[GLLB-SC] BiGaO3 in R3c: calculated smallest direct gap = 5.222 eV
[LDA] BaSrZrHfO6 in Pmmm: density = 7.047 g/cm³, mean distance to the nearest neighbour = 2.220 Å, lattice constant a = 4.111 Å, lattice constant b = 5.817 Å, lattice constant c = 5.820 Å, mean distance from the Hf site to its 6 nearest neighbours = 2.049 Å
[PBEsol] Tl3AsS3 in R3m, ε_biax = -2% in the (11-20) plane (remark: doubtful): mean electronic relative permittivity = 11.63, long-wavelength refractive index (mean over directions) = 3.410
[PBEsol] Fe2Co3Pt in Cmmm, -3% uniaxial strain along [001], other dimensions held: magnetic moment = 1.83 μB/atom
[LDA] α-PbO2-type tin dioxide in Pbcn, ε_biax = +1% in the (010) plane: volume = 12.0 Å³/atom [measured: unstrained SnO2 (P42/mnm): volume = 11.92 Å³/atom (diffraction)]
[r2SCAN] SiGe in P63/mmc: formation energy = 0.47 eV/atom
[LDA] InGa2BP4 in P3m1: calculated band gap = 0.00 eV
[HSE06] In2TeSe, atomically thin sheet: ionization potential = 5.60 eV